First-principles data

- beta-SnSe (Cmcm): HISS calculated direct gap Eg,dir 0.899 eV; vs measured: SnSe (Pnma): smallest direct gap = 1.3 eV
- beta-trilithium tantalate, -2% uniaxial strain parallel to [100]: DFT-HSE06 calculated direct gap Eg,dir 6.308 eV, elastic strain energy 1.206 meV atom⁻¹, uniaxial tensile stress (negative in compression) -1.895 GPa; vs measured: unstrained Li3TaO4 (C2/c): smallest direct gap = 4.85 eV (diffuse reflectance)